Ba2BiNbO6 [P4/mmm, no. 123] was studied in SevenNet-l3i5 (machine-learned potential), where its volume equals 16 Å³/atom. C15 Be2Ta was studied in PET-OMAD-S (machine-learned potential) (remark: without LO-TO splitting), where its highest zone-center phonon frequency equals 615 cm-1. Y4As2S3 [P-6m2] was studied in PET-MAD-S 1.6+D3(BJ) (machine-learned potential) (remark: without LO-TO splitting), where its highest zone-center phonon frequency equals 388 cm-1. CHf2N4Zr3 [I4mm, no. 107] (+1% uniaxial strain parallel to [110]) was studied in PBE, where its volume equals 12 Å³/atom. Within PBE+U, Cr3Ni2O14Sr5 [C2/m, no. 12] is found to have a net magnetic moment of 0.2 μB/atom. As measured, KO3Br (R3m) has a volume of 16.95 Å³/atom (diffraction). Within PBE, KO3Br [R3m] is found to have a volume of 19 Å³/atom. In experiments on unstrained CdS (wurtzite, P63mc), the band gap is 2.42 eV (at Γ). Within mBJ, wurtzite cadmium sulfide [P6_3mc, no. 186] (-2.4% uniaxial strain parallel to [0001]) is found to have a calculated band gap of 2.8 eV. Within LDA, Co3Fe5Pt2 [P4/mmm, no. 123] (keeping the Fe5Co3Ni2 lattice) (remark: doubtful) is found to have a net magnetic moment of 1.5 μB/atom.